Simulation summary

crystal & space group & method & result & measured \\
\hline
AlRhIrMg & F-43m & MACE-MPA-0 (machine-learned potential) & mean atomic volume 14 Å³/atom & - \\
GeRu₂O₆ & P-31m & PBEsol+SOC & electronic density of states near the Fermi level (within about 0.2 eV) 0.563 states/eV per atom; highest spin moment of any atom 0.694 Bohr magnetons; largest orbital moment magnitude on any atom 0.044 Bohr magnetons & - \\
Cu₄LiNb & F-43m & PET-OMat-S (machine-learned potential) & mean atomic volume 13 Å³/atom & - \\
ScLu₃S₄F₄ & I4mm & SevenNet-0+D3(BJ) (machine-learned potential) & G_H 48.20 GPa; Hill Young's modulus E_H 126.8 GPa; maximum phonon frequency at Γ (simulation cell) 393.4 1/cm; enthalpy of mixing ΔH_mix from the P4/nmm end members ScSF and LuSF -1.653 meV/atom; ν_VRH 0.316; longitudinal wave velocity of the polycrystalline aggregate 4.953 km/s & - \\
ZrTe3 & P21/m & HSE06+D3(BJ) & mean atomic volume 27 Å³/atom & volume = 28.95 Å³/atom (293 K, diffraction) \\
Zn₂Cd₂BeTe₅ & R3m & r²SCAN & ρ_calc 5.555 g cm⁻³; average nearest-neighbor distance ⟨d_NN⟩ 2.642 angstrom; a-axis lattice constant 4.373 angstrom; mean distance between the cadmium site and the 4 closest atoms 2.787 angstrom & - \\
Ga₇PSb₆ & I-4m2 & r²SCAN & ρ_calc 5.391 g cm⁻³; average nearest-neighbor distance ⟨d_NN⟩ 2.603 angstrom; a-axis lattice constant 4.274 angstrom; c-axis lattice parameter 42.15 angstrom; mean distance between the gallium site and the 4 closest atoms 2.615 angstrom & - \\
SnSiSe3 & P21/c & rVV10 & mean atomic volume 28 Å³/atom & - \\